Computed values

Compound & Symmetry & Case & Method & Result & lab value \\
\hline
MnFeCoSi & F-43m & - & DFT-r2SCAN & ΔH$_f$ -0.31 eV/atom & - \\
RbLiS & P4/nmm, #129 & - & DFT-r2SCAN & magnetic moment 0.00 μB per atom & - \\
Zr$_2$TiN$_2$ & C2/m, #12 & - & linear response in r2SCAN & electron-phonon coupling constant λ (r2SCAN) 0.34 & - \\
B$_2$CO & Pm, #6 & - & DFT-r2SCAN & cell volume per atom 7.1 Å^3/atom & - \\
ZrZn$_{11}$ & Pm$\bar{3}$m, #221 & - & DFT-r2SCAN & magnetic moment 0.00 μB per atom & - \\
MnFe$_3$B$_2$ & Amm2, #38 & - & DFT-r2SCAN & modulus of elasticity in shear 137 GPa; Young's modulus 341 GPa & - \\
cubic spinel Ge$_3$N$_4$ & - & - & DFT-r2SCAN & bulk modulus K 247 GPa & bulk modulus 322 GPa (laser ultrasonics) \\
TaNbSb$_2$ & Imm2, #44 & - & r2SCAN+rVV10 & ΔH$_f$ -0.13 eV/atom & - \\
AgAl$_3$O$_5$ & C2/m, #12 & - & DFT-r2SCAN & ρ$_{calc}$ 5.01 g/cc; energy of cohesion 5.84 eV/atom & - \\
FeNi$_2$Au & Pmc2$_1$, #26 & - & DFT-r2SCAN & cell volume per atom 12.7 Å^3/atom & - \\
Hf$_2$TaC$_2$N & Immm, #71 & (010) slab & DFT-r2SCAN & surface energy γ 1.69 J/m2 & - \\
ZnWO3 & Fddd & - & r2SCAN+U & ΔH$_f$ -1.77 eV/atom & - \\
Bi$_2$PdHfO$_6$ & P2$_1$/c, #14 & - & r2SCAN+rVV10 & ΔH$_f$ -1.95 eV/atom & - \\
SrNbVO$_6$ & Pna2$_1$, #33 & - & DFT-r2SCAN & calculated band gap 2.77 eV & - \\
Y2Cu2MgS5 & P21/c & - & r2SCAN+rVV10 & cell volume per atom 18.5 Å^3/atom & - \\
TaBF8 & P21 & - & r2SCAN+rVV10 & cell volume per atom 14.2 Å^3/atom & - \\
LaTaON$_2$ & Pna2$_1$, #33 & - & r2SCANh & calculated band gap 2.27 eV & LaTaON2 (perovskite): optical gap 2.0 eV (powder, from absorption onset wavelength, diffuse reflectance) \\
Ga$_2$TaSe$_5$ & P1, #1 & - & r2SCAN+rVV10 & ΔH$_f$ -0.74 eV/atom & - \\
Ni$_2$In$_2$O$_5$ & P$\bar{3}$m1, #164 & - & r2SCAN+U & ΔH$_f$ -1.42 eV/atom & - \\
orthorhombic SiS$_2$ & - & - & DFT-r2SCAN & ΔH$_f$ -0.76 eV/atom & formation enthalpy -250.6 kJ/mol (298 K) \\
ZnRu$_2$O$_5$ & Pmn2$_1$, #31 & - & DFT-r2SCAN & cell volume per atom 10.8 Å^3/atom & - \\
CrNiC & Pnma, #62 & no spin & DFT-r2SCAN & cell volume per atom 9.2 Å^3/atom & - \\
LaCo$_2$Cu$_3$ & Cmmm, #65 & - & DFT-r2SCAN & calculated band gap 0.00 eV & - \\
SrSb$_2$B$_2$O$_7$ & R32, #155 & - & DFT-HSE06 & calculated E$_g$^dir 4.10 eV & - \\